Simulation summary

We ran PET-OMat-S (machine-learned potential) on the (110) surface of RhCoAl2 in P4/mmm (6.2 Å film) and found that its γ_surf is 1.91 J/m^2.

When BN (P-6m2) is measured, the optical gap is 5.83 eV (film, 1 layer, UV-vis absorption). We ran HSE06@PBE on an isolated sheet of BN in P-6m2 (2 layers thick) and found that its theoretical bandgap is 5.72 eV.

When a neutral O vacancy (next to 2 Hf) in Hf3ZrO8 in I-42m (24-atom cell, from the pure elements) is calculated with DFT (PBE), the defect formation enthalpy ΔHf is 6.06 eV.

We ran DFT (PBEsol) on the (110) surface of L10 TiGa (9.8 Å thick layer) and found that its γ_surf is 1.63 J/m^2.

When the (11-20) surface of Li5In4 in P-3m1 (9.4 Å thick layer) is calculated with DFT (PBEsol), the γ_surf is 0.70 J/m^2.

When the (11-20) surface of CuInPI in R3m (14.5 Å thick layer) is calculated with DFT-LDA, the E_vac − E_VBM is 5.09 eV.

We ran DFT (PBE) on the Pt_Ti^{0} defect in Ti3Pt in Pm-3n (32 atoms/cell) and found that its DOS within ~0.4 eV of EF is 1.093 states/eV per atom.

When an isolated sheet of InTe in P6_3/mmc (2 layers thick) is calculated with r²SCAN+D3(BJ), the E_vac − E_VBM is 5.30 eV.